Computed values

[r2SCAN meta-GGA] Au₃Al in No. 139: heat of formation = -0.20 eV per atom
[DFT (PBEsol)] Ag2Mo2O7 in P-1: heat of formation = -1.47 eV per atom
[DFT (PBEsol)] ZrPd in No. 129, lattice parameters set to NbPd values: DOS within ~0.2 eV of EF = 0.776 states/eV per atom, shear modulus (VRH average) = 63.59 GPa, VRH-averaged elastic modulus E = 173.7 GPa, c11 = 249.8 GPa, c12 = 218.3 GPa, c13 = 170.5 GPa
[HSE06 hybrid DFT] NbCu2 in P6/mmm: average volume per atom = 13.6 A^3/atom
[HSEsol] ZrVS2Se2 in P-6m2, on the lattice of MoVS2Se2: highest spin moment of any atom = 1.178 μB
[DFT-LDA] Cl in No. 64, +2.25% axial strain along [100] at fixed cross-section: calculated lowest direct band-gap energy E_dir = 2.486 eV
[r2SCAN meta-GGA] Sn₃Br₄I₂ in No. 164, ε_biax = +2% in the (0001) plane: orientationally averaged effective hole mass (harmonic average) = 1.159 m₀
[HSE06 hybrid DFT] Y5CoHg4 in P4/mmm, at 1 GPa: magnetization M = 0.07 Bohr magnetons per atom
[mBJ] SnGe4Te5 in Cm, +2% uniaxial strain along [100]: orientationally averaged effective hole mass (harmonic average) = 0.076 m₀
[PET-MAD-S 1.6 (machine-learned potential)] ordered PbSe₀.₅S₁.₅ in No. 28: shear modulus (VRH average) = 23.81 GPa, VRH-averaged elastic modulus E = 61.69 GPa, maximum phonon frequency at Γ (simulation cell) = 453.4 1/cm, relative energy E_rel (reference: Fmm2 ordering) = -0.910 meV/atom, Hill-averaged Poisson ratio = 0.295, polycrystalline longitudinal sound velocity = 3.532 km/s
[HSE06 hybrid DFT] C40 CrSi₂ in No. 180, +1% [112̄0] uniaxial strain: calculated Eg = 1.39 eV [experimental value: unstrained CrSi2 (P6222): band gap = 0.3 eV (300 K)]
[DFT (PBEsol)] V₃In₂ in No. 166, P = 2 GPa: DOS within ~0.2 eV of EF = 0.880 states/eV per atom
[LAK] C11b Ti₂Pd: DOS within ~0.2 eV of EF = 0.582 states/eV per atom, ⟨vF⟩ = 4.564 10⁵ m/s
[HSE06+D3] C₆H₄INO₂ in No. 2, P = 1.5 GPa (remark: doubtful: two programs disagree under rVV10): orientationally averaged effective hole mass (harmonic average) = 1.371 m₀
[AM05] Ge₃Sn₄ in No. 164 (remark: doubtful: the average over energy may be far from the value at the Fermi level itself, and can even change the other way): DOS within ~0.2 eV of EF = 0.494 states/eV per atom
[HSEsol] SnSb₂Te₄ in No. 166, P = 3 GPa: calculated Eg = 0.17 eV
[HSE06+D3] ordered Al₀.₂₅In₀.₇₅Br₃ in No. 5: calculated Eg = 3.92 eV
[r2SCAN meta-GGA] LiSb3O8 in C2/m: average volume per atom = 13.1 A^3/atom [experimental value: LiSb3O8 (P21/c): volume = 11.20 Å³/atom (diffraction)]
[rev-vdW-DF2] NbSeBr₂ in No. 5: calculated lowest direct band-gap energy E_dir = 0.832 eV
[r2SCAN meta-GGA] Mn3Cd11 in C2/m (remark: doubtful: it includes the strain energy of another functional's geometry): heat of formation = 0.09 eV per atom
[HSE06 hybrid DFT] Fe₄IrPdGe₂ in No. 115: magnetization M = 1.51 Bohr magnetons per atom
[GAM] Zr2Zn3Al3 in Pmmm, +1.5% biaxial strain in the (100) plane, other dimensions held: DOS within ~0.2 eV of EF = 0.321 states/eV per atom, energy relative to the unstrained structure = 5.398 meV/atom, mean in-plane normal stress in the tension-positive convention = 3.727 GPa
[r2SCAN meta-GGA] Nb₄CoP in No. 124: lattice parameter a = 6.116 Å, length of lattice vector c = 4.995 Å, theoretical density = 8.204 g/cm^3, average nearest-neighbor distance ⟨dNN⟩ = 2.553 Å [experimental value: a = 6.118, c = 4.996 Å (diffraction), density = 8.2 g/cm³ (Nb4CoSi type, X-ray density, X-ray diffraction)]
[optB88-vdW] Pt₃Au₂Ga₂ in No. 166: DOS within ~0.2 eV of EF = 0.404 states/eV per atom